crystal  space group  case  experimental value  method  remark  result
orthorhombic CaSr₂F₆  Immm  -  -  SevenNet-l3i5 (machine-learned potential)  without LO-TO splitting  highest zone-center phonon frequency 336 cm⁻¹
monoclinic AlFe₃Mo₃Ge  Pm  (010) biaxial strain, ε = +2.4%  -  GGA-PBE  -  net magnetic moment 0.8 μB per atom
monoclinic ZnGeO₃  C2/c  -  -  HSE06 hybrid DFT  -  calculated smallest direct gap 3.997 eV
hcp Ni  P6₃/mmc  at a pressure of 4.5 GPa  Ni (fcc, Fm-3m) at ambient pressure: saturation moment per atom = 0.615 μB (ground state)  r2SCAN meta-GGA  -  net magnetic moment 0.7 μB per atom
W2SSe3  Pmn21  -2.25% biaxial strain in the (001) plane  -  r2SCAN meta-GGA  doubtful  mean electron effective mass 0.40 electron masses
trigonal GaSrGeH  P3m1  in the unit cell of CaGaGeH  -  PET-OMat-S (machine-learned potential)  -  lowest optical phonon at the zone centre (negative if imaginary) 135.8 cm⁻¹
trigonal ZrHf₂S₃Se₃  P3m1  -  -  r²SCAN+D3(BJ)  -  lattice constant a 3.694 Å; lattice constant c 18.09 Å; density 6.067 g/cm³; mean distance to the nearest neighbour 2.600 Å; shortest distance from Hf to its first shell of neighbours 2.538 Å; longest distance from Hf to its first shell of neighbours 2.664 Å
orthorhombic SnGeN₂  Ima2  (001) biaxial strain, ε = +0.5%  -  SevenNet-l3i5 (machine-learned potential)  -  energy relative to the unstrained cell 0.430 meV/atom; mean in-plane stress, positive in tension 0.920 GPa
hexagonal GaInY₂O₆  P6̄m2  under uniaxial strain of -1% in the [112̄0] direction  -  GGA-PBEsol  -  lattice constant c 11.85 Å; density 5.800 g/cm³; mean distance to the nearest neighbour 2.056 Å; shortest distance from In to its first shell of neighbours 2.065 Å; longest distance from In to its first shell of neighbours 2.126 Å; mean transverse strain 0.353 %
Ag2GaAlS4  C2  -  -  GGA-PBEsol  -  lattice constant a 7.978 Å; lattice constant b 10.46 Å; lattice constant c 5.641 Å; density 4.395 g/cm³; mean distance to the nearest neighbour 2.328 Å
GeSe  Pnma  on the lattice of GeS  unstrained GeSe (Pnma): bulk modulus = 37.9 GPa  rVV10  -  bulk modulus 53 GPa
Ti2SiGe  Pmmm  +1% biaxial strain in the (001) plane  -  GGA-PBE  -  density of states within about 0.2 eV of the Fermi level 0.600 states/eV per atom; mean in-plane stress, positive in tension 2.139 GPa